With DFT (PBEsol), we obtain for orthorhombic Ga3 Ge1 Sr4 (#25) an electronic density of states near the Fermi level (within about 0.2 eV) of 0.749 states/eV per atom.
As measured, Fe2B (I4/mcm) has an ordered moment of 1.9 μB (tetragonal CuAl2-type, for Fe). With DFT-LDA, we obtain for tetragonal iron hemiboride an electronic density of states near the Fermi level (within about 0.2 eV) of 1.054 states/eV per atom, a spin polarization near the Fermi level of 18.30 % and a highest spin moment of any atom of 1.102 μB.
Calculations on tetragonal Pd5 Zn1 Zr1 (#123) with DFT (PBEsol) yield an electronic density of states near the Fermi level (within about 0.2 eV) of 0.535 states/eV per atom, a G_VRH of 61.95 GPa, a Young's modulus E in the Hill approximation of 164.8 GPa, a second-order elastic constant C11 of 230.2 GPa, a second-order elastic constant C12 of 119.9 GPa and a second-order elastic constant C13 of 138.8 GPa.
Calculations on monoclinic Ag2 F5 Pd1 (#12) with vdW-DF3-opt2 yield an electronic density of states near the Fermi level (within about 0.2 eV) of 0.173 states/eV per atom.